Computed values

formula	symmetry	system	method	remark	result	lab value
Sn3Se2Te	#164	-	DFT (LDA)	-	formation energy -0.38 eV per atom	-
ZrCo2Si2	#69	-	DFT-r2SCAN	-	density of states within about 0.4 eV of the Fermi level 0.481 states/eV per atom	-
ordered Ga0.5Al0.5N	#156	-	PET-OMat-S (machine-learned potential)	-	volume 11.2 Å³ per atom	-
half-Heusler ScAuSn	F-43m	-	DFT-PBEsol	-	volume 22.1 Å³ per atom	volume 22.04 Å³/atom (diffraction)
zinc(II) selenide	-	-	DFT-PBEsol	-	elastic constant C44 39.53 GPa; Poisson's ratio (Hill average) 0.307; longitudinal speed of sound in a polycrystal 4.402 km/s; transverse speed of sound in a polycrystal 2.322 km/s; elastic Debye temperature 274.0 K	C44 44.1 GPa (298 K), Poisson's ratio 0.298 (isotropic average of measured elastic constants), longitudinal speed of sound 4.27 km/s (298 K), transverse speed of sound 2.46 km/s, Debye temperature 271 K (zincblende, calorimetric, low-temperature limit)
Ti2Cd	I4/mmm	+1.6% biaxial strain in the (001) plane, other dimensions held	MACE-MPA-0 (machine-learned potential)	-	lowest optical phonon at the zone centre (negative if imaginary) 102.9 cm⁻¹	-
VAlB	#63	-	DFT-PBEsol	-	elastic Debye temperature 826.9 K	-
Sc3AlN4	I4/mmm	-	DFT-PBE	-	calculated smallest direct gap 0.332 eV	-
fcc metallic lithium	-	-	DFT-r2SCAN	-	phonon-limited resistivity at 300 K 8.8 μΩ cm	Li (Im-3m): resistivity 9.28 μΩ cm (polycrystal, 293 K, handbook value)
K8TeSe3	Pm-3m	-	DFT-PBEsol	-	electron effective mass 0.31 electron masses	-
TaWMoC2	#160	-	DFT-PBEsol	-	volume 11.8 Å³ per atom	-
Cd2SSe	P-4m2	+2% uniaxial strain along [001]	PET-MAD-S 1.6 (machine-learned potential)	-	mean lattice thermal conductivity at 300 K 9.439 W/(m K); lattice thermal conductivity across the c axis at 300 K 9.202 W/(m K); lattice thermal conductivity along the c axis at 300 K 9.912 W/(m K); mean lattice thermal conductivity at 300 K with a single isotope of each element 9.736 W/(m K)	-
ordered Zn0.25Hg0.75Te	#215	-	PET-OMAD-S (machine-learned potential)	-	shear modulus (Hill average) 13.72 GPa; Young's modulus (Hill average) 37.25 GPa; highest zone-centre vibration of the computed cell 164.5 cm⁻¹; energy of mixing from ZnTe and HgTe in the F-43m structure 7.225 meV/atom; Poisson's ratio (Hill average) 0.357; longitudinal speed of sound in a polycrystal 2.881 km/s	-
CdZn2SSe2	#119	-	DFT-PBE	-	calculated smallest direct gap 0.995 eV	-
delta-Al3Ni2	#164	-	DFT-PBEsol	-	phonon-limited resistivity at 300 K 5.2 μΩ cm	-
NaAg2	#227	-	DFT-r2SCAN	without LO-TO splitting	highest zone-center phonon 214 cm⁻¹	-